At the TM level, TaMo3 (space group P4/mmm, no. 123) shows a heat of formation of -0.1 eV/atom.

At the PBEsol+D3 level, BaAgBiSeS2 (space group Pm, no. 6) (remark: doubtful: it includes the strain energy of another functional's geometry) shows a heat of formation of -0.9 eV/atom.

At the r²SCAN level, ZnTiF6 (space group Fm-3m, no. 225) ((001)-plane biaxial strain: -3%) shows an ε_s of 10.

According to PBEsol, Ag2GaBO4 (space group I-4, no. 82) ((001)-plane biaxial strain: +1.5%) has an E_strained − E_unstrained of 1.754 meV per atom and a mean in-plane stress (negative in compression) of 1.635 GPa.

According to vdW-DF2, TiTaW2 (space group F-43m) has a density of states within about 0.2 eV of the Fermi energy of 1.136 states/eV per atom and a ⟨v_F⟩ of 5.202 10⁵ m/s.

At the r²SCAN level, ZrRhAl5 (space group P4/mmm, no. 123) shows a phonon-limited basal-plane resistivity at 300 K of 9.844 μΩ·cm, a c-axis resistivity due to electron-phonon scattering at 300 K of 13.93 μΩ·cm, an electron-phonon coupling constant λ of 0.272 and a mean free path l_e of conduction electrons at 300 K of 14.86 nm.

At the PBEsol level, Pt2Mo-type MoNi2 (space group Immm, no. 71) ((001)-plane biaxial strain: -3%) (remark: without LO-TO splitting) shows an ω_max(Γ) of 288 cm^-1.

At the r²SCAN level, MgFeNi2C (space group P4/mmm, no. 123) (uniaxial [100] strain of -0.5%) shows a magnetic moment per atom of 0.4 μB per atom.

According to evGW0@PBEsol, SiAsN (space group P213, no. 198) has a theoretical energy band gap of 1.3 eV.

At the OFR2 level, Sc2PbSb (space group R-3m, no. 166) shows an average volume per atom of 25 Å³ per atom.

At the LAK level, MgInBr2Cl (space group P4/mmm, no. 123) shows a harmonic mean of the directional hole effective masses of 0.608 m0.

According to r2SCAN+D3(BJ), bismuthinite (Bi2S3) (space group Pnma, no. 62) (uniaxial [001] strain of -2.4%) has a theoretical energy band gap of 1.6 eV. Measurements on unstrained Bi2S3 (orthorhombic, Pnma) find a band gap of 1.3 eV.

According to PET-OMat-S (machine-learned potential), tetragonal TaNi3 ((001)-plane biaxial strain: -3.6%) has a min. optical phonon freq. at Γ (imag. as negative) of 143.5 cm^-1.

According to SOGGA, Ni2PtPd (space group P4/mmm, no. 123) has a density of states within about 0.2 eV of the Fermi energy of 1.575 states/eV per atom, a ⟨v_F⟩ of 2.670 10⁵ m/s, an electron spin polarization in an energy window around E_F of -56.45 % and a maximum local spin moment of 0.722 μB.

At the HSE06+D3(BJ) level, cubic NO2 (space group Im-3, no. 204) shows an average volume per atom of 14 Å³ per atom. Experimentally, it has a volume of 12.94 Å³/atom (100 K, diffraction).

At the vdW-DF3-opt2 level, Nb4AuGaC2 (space group P-6m2, no. 187) (remark: doubtful: it includes the strain energy of another functional's geometry) shows a heat of formation of -0.5 eV/atom.

At the r2SCAN+D3(BJ)-ATM level, Hf2ZnN (space group R-3m, no. 166) shows a density of states within about 0.2 eV of the Fermi energy of 0.348 states/eV per atom and a ⟨v_F⟩ of 4.970 10⁵ m/s.

According to HSE06, SrAg2GaIn (space group Imm2) has a theoretical energy band gap of 0.0 eV.

According to HSE06+D3(BJ), AuNO2F6 (space group P2/m) (at 2 GPa) has an average volume per atom of 12 Å³ per atom.

According to PET-OMat-S (machine-learned potential), ordered CuIn0.5Ga0.5Te2 (space group I-42m, no. 121) has a compression modulus of 45 GPa.

At the HSE06 level, SrAgLiSi2 (space group I-4m2, no. 119) shows a min. optical phonon freq. at Γ (imag. as negative) of 104.6 cm^-1.

According to rev-vdW-DF2, K2Li2SnSe4 (space group C2/m, no. 12) has a heat of formation of -1.0 eV/atom.

According to rev-vdW-DF2, BaSe3 (space group Cmcm, no. 63) has a Debye temperature Θ_D from the average sound velocity of 137.4 K.

According to PBEsol+D3(BJ), B3 BeTe has an ε_∞ (isotropic average) of 7.619, a directionally averaged long-wavelength refractive index of 2.760 and a n_e − n_o of 0.000. Experiment gives BeTe (F-43m) an electronic permittivity of 6.9 and a refractive index of 2.65 (at 589 nm).